{"compound": "RbPd2Sb2", "space_group": "C2/m", "system": "(001) surface", "method": "r2SCAN+rVV10", "surface energy σ [J m-2]": 0.39}
{"compound": "hexagonal rhenium diboride", "method": "r2SCAN meta-GGA", "bulk modulus [GPa]": 354, "expt.": "bulk modulus 360 GPa (hexagonal ReB2, synchrotron powder XRD in diamond anvil cell)"}
{"compound": "ScBr2", "space_group": "P-3m1, #164", "system": "(0001) slab", "method": "r2SCAN+D4", "surface energy σ [J m-2]": 0.10}
{"compound": "Cs5KBa3Ta4O16", "space_group": "Amm2", "system": "no spin", "method": "r2SCAN+rVV10", "mass density [g/cm3]": 6.49, "crystal binding energy relative to isolated atoms [eV per atom]": 5.91}
{"compound": "CsTb7Ni4Cu12Si14Sb2", "space_group": "P4/mmm, #123", "method": "r2SCAN meta-GGA", "heat of formation [eV per atom]": -0.65}
{"compound": "rock-salt calcia", "method": "r2SCAN+rVV10", "mass density [g/cm3]": 3.41, "formation energy with respect to competing phases [meV atom⁻¹]": -976, "crystal binding energy relative to isolated atoms [eV per atom]": 5.81, "expt.": "density 3.345 g/cm³ (lime, periclase group), cohesive energy 5.5 eV per atom (cubic, atomization enthalpy at 298 K, thermochemical cycle)"}
{"compound": "Li3Sb(OH)6Cl2", "space_group": "P321", "system": "(10-10) surface", "method": "r2SCAN+rVV10", "surface energy σ [J m-2]": 0.16}
{"compound": "Pb4ZrTiO12", "space_group": "P21/c, #14", "method": "r2SCAN+rVV10", "heat of formation [eV per atom]": -1.83}
{"compound": "TiSn4O10", "space_group": "P-1", "method": "r2SCANh", "calculated minimum direct band gap [eV]": 3.63, "calculated Eg^SOC [eV]": 3.63, "mass density [g/cm3]": 6.50, "formation energy with respect to competing phases [meV atom⁻¹]": 21}
{"compound": "Nb2PdS4", "space_group": "R-3m, #166", "method": "r2SCAN+rVV10", "magnetic moment [μB per atom]": 0.00}
{"compound": "NdAg9Au17", "space_group": "Imm2, #44", "method": "r2SCAN meta-GGA", "mass density [g/cm3]": 15.30, "formation energy with respect to competing phases [meV atom⁻¹]": 74, "DOS(EF) [per eV per atom]": 0.31}
{"compound": "1T-tantalum diselenide", "method": "r2SCAN meta-GGA", "magnetic moment [μB per atom]": 0.00}